Simulation summary

1. Pt2NiCuAl6 in Cm, (010) surface, 6.2 Å film: r2SCAN meta-GGA mean distance to the nearest neighbour 2.458 Å, distance between the film's outermost nuclei 4.298 Å, shortest distance between two atoms 2.354 Å
2. I4STl6 in P4/mnc, V_Tl^{0} (site 2 of 2), 44-atom cell, from the pure elements: r2SCAN meta-GGA (remark: doubtful: a missing or small moment may come from starting with too little spin, or none) formation energy 2.0 eV
3. wurtzite ZnSe in P63mc, Ag substituting for Zn, 1 in 18: DFT-LDA (remark: doubtful: it includes the strain energy of another functional's geometry) substitution energy 2.0 eV
4. zirconium titanium niobium nitride Zr2TiNbN4 in P-6m2, (11-20)-oriented surface, 7.6 Å film: DFT (PBEsol) surface energy 2.7 J/m²
5. lithium thallium manganese bromide Li2TlMnBr6 in P-1, (100)-oriented surface, 15.6 Å film: DFT-LDA (remark: doubtful: the gap is so narrow that the bands may be crossed or inverted) calculated band gap 0.1 eV
6. magnesium palladium platinum boride Mg2Pd2Pt4B in I4/mmm: LAK (remark: doubtful: it includes the strain energy of another functional's geometry) formation energy -0.6 eV per atom
7. intermetallic MoRu2Al in P4/mmm, (110)-oriented surface, 6.3 Å film: PET-OMat-S (machine-learned potential) surface energy 2.4 J/m²
8. HMgNa3O8P2 in P-1, Ge_P, 1 in 6: r2SCAN meta-GGA substitution energy 5.7 eV
9. Cl4Cs2I2Sn in I4/mmm: HSE06 hybrid DFT density 3.758 g/cm³, mean distance to the nearest neighbour 2.867 Å, lattice constant a 8.056 Å, lattice constant c 10.62 Å, mean distance from Cl to its nearest neighbour 2.467 Å
10. titanium gallium carbide Ti2GaC in R-3m, (11-20)-oriented surface, 7.6 Å film: HSE06 hybrid DFT calculated band gap 0.0 eV
11. D03 Fe3Ge: TM density of states within about 0.4 eV of the Fermi level 0.832 states/eV per atom, spin polarisation near the Fermi level -7.13 %, largest spin moment on one atom 2.507 μB; vs measured: Fe3Ge (Pm-3m): ordered moment = 2.2 μB (for Fe, by magnetisation measurements)
12. intermetallic U2Pt2In in P42/mnm: r2SCAN meta-GGA magnetic moment 0.8 μB per atom